| Crystal | Symmetry | Case | Functional | Remark | Result | experimental value |
|---|---|---|---|---|---|---|
| BAlIn2Sb2As2 | #38 | - | PBE | - | density of states N(E) averaged over approximately E_F ± 0.4 eV 0.104 states/eV per atom | - |
| SnPN3 | #38 | neutral P-site vacancy, 30-atom cell | r²SCAN0 | - | calculated E_gap (HOMO-LUMO) 2.379 eV; net spin magnetic moment per cell 5 Bohr magnetons; maximum site-projected spin moment 1.123 Bohr magnetons | - |
| rhombohedral antimony selenide | #166 | nanosheet, 2 layers | PBE+D3(BJ) | - | valence band maximum below the vacuum level 5.17 eV | Sb2Se3 (orthorhombic, Pbnm setting, Pnma): ionisation energy 5.13 eV ((100) face, XPS valence band edge and secondary electron cut-off) |
| SnZrSr2O6 | #87 | - | PBE | - | unit cell dimension a 5.779 angstrom; cell parameter along the c axis 8.317 angstrom | - |
| ordered TiVSi0.5Ge1.5 | #42 | - | PBE | - | volume per atom 15.2 Å^3/atom | - |
| titanium monosilicide | #65 | - | PBE | - | density of states N(E) averaged over approximately E_F ± 0.4 eV 0.587 states/eV per atom | - |
| tetragonal strontium nickel molybdate | - | (100) surface, 11.1 Å film | PBE | not the ground state | mean nearest-neighbour distance 2.000 angstrom; distance between the top and bottom atomic planes of the slab 11.13 angstrom; shortest interatomic distance 1.762 angstrom | - |
| Ta2YLaO8 | #5 | - | PBEsol | - | formation enthalpy -3.34 eV per atom | - |
| half-Heusler zirconium nickel tin | #216 | (110) surface, 10.7 Å film | PBEsol | - | mean nearest-neighbour distance 2.560 angstrom; distance between the top and bottom atomic planes of the slab 8.743 angstrom; shortest interatomic distance 2.514 angstrom | - |
| Co2PdPtSi2Ge2 | #6 | - | PBE | - | average distance from Si to its 6 nearest neighbors 2.462 angstrom; average distance from Ge to its 6 nearest neighbors 2.470 angstrom | - |
| MgMnO2 | C2/m | Fe substituting for Mn, 1 in 8 | SCAN | - | net spin magnetic moment per cell 1 Bohr magnetons; maximum site-projected spin moment 4.491 Bohr magnetons | - |
| hcp technetium | #194 | - | vdW-DF | - | volume per atom 15.0 Å^3/atom | volume 14.30 Å³/atom (diffraction) |
| ZrSeTe | P3m1 | sheet, 3 layers | rev-vdW-DF2 | doubtful | work function φ 5.19 eV | - |
| TaSbO4F2 | #121 | - | LDA | doubtful | m_h* (harmonic average over directions) 4.059 mₑ | - |
| TiSn3O8 | C222 | neutral F interstitial, 36-atom cell, from the pure elements | SevenNet-0 (machine-learned potential) | - | E_form -0.40 eV | - |
| zinc germanium nitride | #160 | (11-20) surface, 9.5 Å film | PBE+D3 | doubtful: it includes the strain energy of another functional's geometry | surface energy 1.46 J m⁻² | - |
| ordered CdS0.5Se0.5 | #31 | (100) surface, 8.3 Å film | LDA | - | CBM depth below vacuum 4.49 eV | - |
| AlBiS3 | #156 | - | PBE+D3(BJ) | - | formation enthalpy -0.73 eV per atom | - |
| Pd3P | - | (010) film, about 7 Å thick, with Au for the outermost Pd | r²SCAN+SOC | - | density of states N(E) averaged over approximately E_F ± 0.2 eV 0.352 states/eV per atom | - |
| TiBrCl | P4/nmm | (100) surface, 4.6 Å film | PBE | - | valence band maximum below the vacuum level 3.53 eV | - |
| SiGe | R3m | under +0.5% of biaxial strain in the (0001) plane ({111} on the underlying cubic axes) | PBEsol | - | unit cell dimension a 7.875 angstrom; cell parameter along the c axis 9.584 angstrom | - |
| Ni3CuAl4 | P4/mmm | Pd substituting for Ni (site 2 of 3), 1 in 12 | PBEsol | - | density of states N(E) averaged over approximately E_F ± 0.4 eV 0.318 states/eV per atom | - |
| ordered Hg0.5Zn0.5S | #156 | - | PBE | - | calculated smallest valence-to-conduction band gap at the same k-point 0.476 eV | - |
| rhombohedral tungsten disulfide | - | nanosheet, 1 layer | HSE06 | - | CBM depth below vacuum 3.63 eV | - |